compound & space group & system & experimental value & functional & remark & result \\
\hline
SiSe2 & P6_222 & - & SiSe2 (phase not stated): band gap 2.4 eV & GGA-PBE & - & computed bandgap 0.79 eV \\
anhydrite (CaSO4) & Cmcm & -0.8% biaxial strain in the (001) plane & CaSO4 (Cmcm): a = 6.993, b = 6.242, c = 7.001 Å (diffraction, on the paper's own axes); unstrained CaSO4 (anhydrite, Cmcm): density 3 g/cm³ (from specific gravity) & GGA-PBEsol & - & a-axis length 6.938 angstrom; unit-cell parameter b 6.134 angstrom; lattice parameter c 7.021 angstrom; volumetric mass density 3.026 g/cm3; average nearest-neighbor distance 1.627 angstrom; minimum first-shell coordination distance d_min of Ca 2.347 angstrom \\
Cd2ZnS2Se & Imm2 & - & - & GGA-PBE & - & V/N 25.0 A^3/atom \\
PdCuSn8 & C222 & -2.4% uniaxial strain along [100] & - & GGA-PBE & - & V/N 24.7 A^3/atom \\
MoP & P6_3/mmc & +3% uniaxial strain along [1-100], other dimensions held & - & GGA-PBE & - & strain energy 12.92 meV/atom; σ_uniaxial (tensile > 0) 9.233 GPa \\
WMo2 & Fmmm & +2% uniaxial strain along [001] & - & DFT-LDA & - & computed bandgap 0.00 eV \\
GePb3C6 & Cm & - & - & WC & - & mean density of states in a window of roughly ±0.2 eV centred on EF 0.279 states/eV per atom \\
BiCl3 & - & sheet, +1.2% biaxial strain in its plane & - & GGA-PBEsol & - & CBM depth below vacuum 4.39 eV \\
CsCl-type VRu & - & - & - & GGA-PBEsol & doubtful & average vF 3.002 10⁵ m/s \\
alpha-Ga2O3 & R-3c & at 6 GPa & Ga2O3 (α (corundum), R-3c) at ambient pressure: smallest direct gap 5.3 eV & mBJ & - & computed Eg (direct) 5.059 eV \\
CrSBr & - & sheet, -2.4% uniaxial strain in its plane, at right angles to a shortest lattice vector & - & WC & - & ionization potential (IP) 5.86 eV \\
rhombohedral BaTiO3 & R3m & -2% biaxial strain in the (0001) plane & - & GGA-PBE & - & relative change in the (0001) interplanar spacing 0.569 % \\